Computed values

Compound & Symmetry & Case & Theory & Mean atomic volume [Å³ per atom] & experiment \\
\hline
GaInAs2 & P3m1, no. 156 & -1% biaxial strain in the (0001) plane & PBEsol & 25.6 & - \\
In2BiLaO6 & P-3m1, no. 164 & - & MACE-MPA-0+D3(BJ) (machine-learned potential) & 15.6 & - \\
Ga2AsSb & P3m1, no. 156 & - & SCAN & 25.6 & - \\
Li2TaVO6 & P4/m & - & PBE & 10.7 & - \\
epsilon-Hf3N2 & - & -2% biaxial strain in the (0001) plane & r2SCAN & 13.5 & - \\
MgTl3 & P63/mmc, no. 194 & -1.5% uniaxial strain along [11-20] & PBE & 29.2 & - \\
W4S5Se3 & P3m1, no. 156 & -1% biaxial strain in the (0001) plane & PET-OMAD-S+D3(BJ) (machine-learned potential) & 17.1 & - \\
löllingite-type RuAs2 & - & +0.5% uniaxial strain along [010] & WC & 17.0 & unstrained RuAs2 (Pnnm): volume = 16.61 Å³/atom (diffraction) \\